Simulation summary

Q: What does HSE06 hybrid DFT give for In3GaNSb3 in R3m?
A: The formation energy is 0.13 eV per atom.

Task: estimate the PET-OMAD-S (machine-learned potential) result for Au3Li in P4/mmm, #123.
Answer: formation energy -0.24 eV per atom

Task: estimate the SevenNet-l3i5 (machine-learned potential) result for Cs2IKO in P4/mmm, #123 (remark: without LO-TO splitting).
Answer: highest zone-center phonon frequency 192 cm⁻¹

Q: What does GW (G0W0@r2SCAN) give for ordered Ba0.5Sr2.5SiO5 in Fmm2, #42 (-1.2% biaxial strain in the (001) plane)?
A: The calculated smallest direct gap is 5.683 eV.

Q: What does WC give for CsNa2As in Fm-3m?
A: The calculated smallest direct gap is 0.518 eV.

Experimentally, unstrained Ca2Si (Pnma) has a band gap of 0.9 eV (298 K, from conductivity slope or optical absorption edge, not stated which).
Task: estimate the r2SCAN+D3(BJ) result for antifluorite dicalcium silicide (+1.5% uniaxial strain along [001]).
Answer: calculated band gap 0.73 eV

Q: What does DFT (PBEsol) give for CdZn2SSe2 in Cm (+2% uniaxial strain along [100])?
A: The volume is 23.2 Å³ per atom.

Task: estimate the HSE06 hybrid DFT result for In4AlSb5 in I-4.
Answer: calculated smallest direct gap 0.666 eV and hole mass (harmonic mean over directions) 0.087 m_e

Task: estimate the PET-OMat-S (machine-learned potential) result for Al2Ga4N4PSb in Cm, #8 (+3% biaxial strain in the (100) plane).
Answer: volume 15.6 Å³ per atom

Task: estimate the DFT (PBEsol) result for La2O2Sr2Te3 in C2/m, #12.
Answer: formation energy -2.25 eV per atom

Q: What does r2SCAN meta-GGA give for PtTi8Zn3 in C2/m, #12?
A: The calculated band gap is 0.00 eV.

In experiments on KAuF6 (R-3m), a = 7.496, c = 7.315 Å (single crystal, single-crystal X-ray diffraction).
Q: What does r2SCAN meta-GGA give for potassium hexafluoroaurate in R-3m, #166 (remark: doubtful: two programs disagree under PBEsol)?
A: The lattice constant a is 7.601 Å and the mean distance from the K site to its 12 nearest neighbours is 2.886 Å.

Q: What does HSE06 hybrid DFT give for CGe3Sn2 in P3m1, #156 (+1.2% biaxial strain in the (10-10) plane)?
A: The calculated band gap is 0.00 eV.

Q: What does DFT-LDA give for AgAuCs2Te2 in P-6m2, #187?
A: The volume is 34.3 Å³ per atom.

Q: What does r2SCAN+rVV10 give for Ge2P2Te5 in P-3m1, #164 (on the lattice of Ge2As2Te5) (remark: without LO-TO splitting)?
A: The highest zone-center phonon frequency is 259 cm⁻¹.

Task: estimate the r2SCAN meta-GGA result for HfRhNiCu in Pmmm.
Answer: lowest optical phonon at the zone centre (negative if imaginary) 131.3 cm⁻¹